[PBE+D3(BJ)] rock-salt KCl [Fm-3m], (001) surface, 6.2 Å film: ionization energy = 6.23 eV; vs experiment: KCl (Fm-3m): ionisation energy 8.6 eV (slow-electron absorption)
[PBE] alpha-GeSe [Pnma], sheet, 3 layers: ionization energy = 4.52 eV; vs experiment: GeSe (orthorhombic layered, Pnma): ionisation energy 5.48 eV (XPS)
[r²SCAN] HfSiC2(11-20) slab [R3m], 6.6 Å film: ionization energy = 3.85 eV
[PBE] InAs, (10-10) thin film, about 8 Å thick, with P for the outermost As: ionization energy = 5.28 eV